* LiOsO3 in R-3c, No. 167, +1.5% (10-10) biaxial strain: PET-MAD-S 1.6 (machine-learned potential) E_strained − E_unstrained 3.533 meV/atom, average of the two in-plane principal stresses (tension taken as positive) 3.869 GPa
* TiAgGe in I4/mmm: PET-OMat-S (machine-learned potential) bulk elastic modulus 109 GPa
* rock salt KI: GW (G0W0@LDA) calculated energy band gap 6.04 eV [expt.: band gap 6.34 eV (rock salt, mostly low-temperature values)]
* S in P3221, No. 154: HSE06@PBE calculated smallest direct gap 3.094 eV
* CdGeN2 in R3m, +2% biaxial strain in the (0001) plane, other dimensions held: PBE calculated energy band gap 0.00 eV
* HfNbO4 in P-4m2, No. 115: PBE+rVV10L formation energy per atom -2.94 eV atom⁻¹
* CuPt-ordered InGaSb2 in R3m, No. 160: PBE atomic volume 33.3 Å³ per atom
* Sc2InGaB2N6 in C2, No. 5: LDA (remark: doubtful: it includes the strain energy of another functional's geometry) formation energy per atom -0.96 eV atom⁻¹
* Y2O3 in P-4m2, No. 115: PBEsol Hill shear modulus 47.58 GPa, isotropic Young's modulus in the Voigt–Reuss–Hill (VRH) scheme 125.7 GPa, elastic modulus C11 196.8 GPa, elastic modulus C12 109.5 GPa, elastic modulus C13 57.80 GPa [expt.: Y2O3 (Ia-3): Young's modulus 179.8 GPa (polycrystal, 99.7% dense, ultrasonic); Y2O3 (cubic, Ia-3): shear modulus 66.3 GPa]
* W3Mo5N8 in P-3m1, No. 164, pressurized to 6 GPa: PBEsol density of states within about 0.4 eV of the Fermi energy 0.367 states/eV per atom
* TiV3O8 in Cm, No. 8: PET-OMat-S (machine-learned potential) atomic volume 12.1 Å³ per atom
* Pb4SSe3 in Pmm2: PBE (remark: doubtful: the gap is so narrow that the bands may be inverted) electron effective mass m* 0.13 m_e
* FePt in Pm-3m, No. 221: EAM (force field) (remark: not the ground state; without LO-TO splitting) highest optical phonon frequency at Γ 229 1/cm
* HgZnTe2 in R3m, No. 160: PET-OMat-S (machine-learned potential) atomic volume 33.1 Å³ per atom
* Zr2Br3Cl5 in P1, No. 1, -2% (001) biaxial strain: PBE+D3(BJ) atomic volume 28.9 Å³ per atom
* δ-WN, -2.25% biaxial strain parallel to (0001), zero out-of-plane strain: r2SCAN density of states within about 0.2 eV of the Fermi energy 0.469 states/eV per atom, average Fermi velocity 7.693 10⁵ m/s, E_strained − E_unstrained 29.76 meV/atom, average of the two in-plane principal stresses (tension taken as positive) -21.75 GPa
* Li2PbSbBi in P4mm: PET-OMAD-S (machine-learned potential) minimum optical phonon frequency ω_min at the Γ point (imaginary modes negative) 28.34 1/cm
* TiTaRu2 in Fm-3m, No. 225: SevenNet-0 (machine-learned potential) atomic volume 15.4 Å³ per atom
* InGaO3 in Cm, -2% uniaxial strain along [010]: r2SCAN (remark: doubtful: it includes the strain energy of another functional's geometry) E_strained − E_unstrained 2.813 meV/atom
* PbSe in F-43m: PBE+U (remark: doubtful: the cell is unstable against strain in DFT) elastic modulus C11 34.30 GPa, elastic modulus C12 30.28 GPa, elastic modulus C44 -4.91 GPa
* MnFePt6 in P4/mmm, No. 123: LDA (remark: doubtful: it includes the strain energy of another functional's geometry) formation energy per atom -0.20 eV atom⁻¹
* MgGeN2 in R3m, -0.8% biaxial strain in the (0001) plane: r2SCAN atomic volume 11.8 Å³ per atom
* Mg2ZnO3 in I4/mmm, -0.8% biaxial strain in the (001) plane: SevenNet-0 (machine-learned potential) atomic volume 9.7 Å³ per atom
* InGaPAs in P3m1, -1.2% biaxial strain in the (0001) plane: GFN1-xTB (tight binding) (remark: without LO-TO splitting) highest optical phonon frequency at Γ 323 1/cm
* LaPrZn6Si4 in P6/mmm, +1.2% biaxial strain in the (0001) plane: PBEsol total magnetic moment per atom 0.19 Bohr magnetons per atom
* GeTeSe4 in Cmmm: MACE-MPA-0 (machine-learned potential) minimum optical phonon frequency ω_min at the Γ point (imaginary modes negative) -74.92 1/cm
* Ta2Nb2CN3 in P4/mmm, No. 123, pressurized to 8 GPa: LDA density of states within about 0.2 eV of the Fermi energy 0.466 states/eV per atom
* InWO3 in Pm-3m, No. 221, initial space group R3c: LDA (VWN) (remark: doubtful: it includes the strain energy of another functional's geometry) relative total energy (Pm-3m phase taken as zero) -1.78 meV/atom
* Co2PBr in P-6m2, No. 187: r2SCAN atomic volume 14.2 Å³ per atom
* BaSrW2O8 in I-4, No. 82, +2.25% biaxial strain parallel to (001), zero out-of-plane strain: LDA calculated smallest direct gap 4.354 eV
* PbZrO3 in Pm-3m, on the lattice of PbTiO3: HSEsol calculated smallest direct gap 3.348 eV
* ZrNbSe2Te2 in P2/m: PBEsol (remark: without LO-TO splitting) highest optical phonon frequency at Γ 256 1/cm